Computed values

Compound, Space group, lab value, Theory, Cell volume per atom [A^3/atom]
NaPr2RuO6, P21/c, volume 12.89 Å³/atom (diffraction), DFT-r2SCAN, 13.1